According to rev-vdW-DF2, SnAsI (Pnma) has a theoretical least direct gap of 1.15 eV.
According to DFT-r2SCAN, CuMgAs (Pnma) has a volume of 16 Å³/atom. In experiments on CuMgAs (P4/nmm), the volume is 16.31 Å³/atom (diffraction).
At the anisotropic Eliashberg theory in r2SCAN level, ScZrTc4 (P63mc) shows a superconducting temperature by anisotropic Eliashberg theory in r2SCAN of 14.5 K.
According to DFT-r2SCAN, Mo<sub>2</sub>RbSbO<sub>8</sub> (P2/c) has a volume of 17 Å³/atom.
At the DFT-r2SCAN level, LiNbWO6 (P3) shows a net moment of 0.0 μB/atom.
According to DFT-r2SCAN, HfTiRu2 (Fm-3m) has a net moment of 0.0 μB/atom.
According to r2SCAN+rVV10, AlLiSb (P-3m1) has a mean electron mass of 0.35 m_e.
According to phonons at Γ and the response to a field (r2SCAN), LaH<sub>3</sub> (P6<sub>3</sub>cm) (temperature: 300, bands: hse06, carriers: holes, doping: 19) has a static permittivity, as AMSET was given it of 15.0 and a polar phonon's effective energy of 108 meV.